* Cs2NiTeO6 in P-3m1: HSE06 hybrid DFT calculated smallest direct gap 3.336 eV
* ordered Ta1.5Nb0.5O5 in Cm: evGW@r2SCAN calculated smallest direct gap 3.820 eV
* Ag3AsO4 in C2/c: HSEsol calculated smallest direct gap 1.664 eV [experiment: Ag3AsO4 (P-43n): optical gap = 1.55 eV (from a Tauc plot for direct transitions, at an unstated temperature, by diffuse reflectance, on a powder)]
* RbSc5Te8 in C2/m, -1% strain applied along the [100] axis: SOGGA11 calculated smallest direct gap 0.641 eV
* BiSb3SeTe5, sheet, +2% uniaxial strain in its plane, at right angles to a shortest lattice vector: HSE06@PBE calculated smallest direct gap 1.274 eV
* K2MgGeS4 in I-42m: HSE06 hybrid DFT calculated smallest direct gap 4.207 eV
* Pb2Sn2HgS5 in R3m: BEEF-vdW calculated smallest direct gap 0.314 eV
* TiSn3S8 in R-3m, (11-20) biaxial strain, ε = -1%: PBEsol0 calculated smallest direct gap 2.035 eV
* CdSn5O6, atomically thin sheet: DFT (PBEsol) calculated smallest direct gap 1.605 eV
* KNa2YCl6 in R3: HSE06 hybrid DFT calculated smallest direct gap 6.877 eV
* BNH5Br in Cmc21: r2SCAN+D3(BJ) calculated smallest direct gap 5.879 eV
* cinnabar-type HgSe, sheared by +2.4% between the [11-20] and [1-100] axes: HSE06+D3(BJ) calculated smallest direct gap 1.500 eV, harmonic average of the effective mass of holes over crystal directions 0.829 m_0, median optical transition energy E_med 4.244 eV [experiment: unstrained HgSe (F-43m): band gap = 0.0 eV (zero-gap material); unstrained HgSe (zinc blende, F-43m): hole mass = 0.78 m_e]
* Ruddlesden-Popper Sr2SnO4 in I4/mmm, -3% strain applied along the [110] axis: HSE06 hybrid DFT calculated smallest direct gap 4.998 eV, elastic strain energy 6.980 meV per atom, uniaxial stress (tension positive) -5.118 GPa [experiment: unstrained Sr2SnO4 (Cmce): optical gap = 4.6 eV (roughly, at an unstated temperature, by optical absorption)]
* HfOS in P213, -3% uniaxial strain along [001]: TPSS calculated smallest direct gap 3.518 eV
* rhombohedral As2Te3, (0001) biaxial strain, ε = +1.5%: HSE12 calculated smallest direct gap 0.415 eV [experiment: unstrained As2Te3 (C2/m): band gap = 1.0 eV (298 K)]
* C16H8N2 in P-1, at 2 GPa: DD-r2SCANH calculated smallest direct gap 2.671 eV
* ordered Hf0.75Zr0.25O2 in R-3m: r2SCAN meta-GGA calculated smallest direct gap 4.196 eV
* SrCu2SiS4 in P-42c: DFT (PBEsol) calculated smallest direct gap 0.786 eV [experiment: SrCu2SiS4 (P31): smallest direct gap = 3.4 eV (powder, diffuse reflectance)]
* K3GaH2F4 in C2/m: B3PW91 calculated smallest direct gap 7.605 eV
* Cs2SiF6 in Fm-3m: HSE06 hybrid DFT calculated smallest direct gap 9.092 eV
* AgH4C2N3O2 in P21/c: evGW0@r2SCAN calculated smallest direct gap 4.898 eV
* In2TiF6 in P-3m1: DFT (PBEsol) calculated smallest direct gap 2.650 eV
* β-acetonitrile (C2H3N), external pressure of 6 GPa: HSE06+D3 calculated smallest direct gap 7.618 eV, harmonic average of the effective mass of holes over crystal directions 1.199 m_0
* Bi4Se7S in Cm, -2.4% uniaxial strain along [010]: rev-vdW-DF2 calculated smallest direct gap 0.621 eV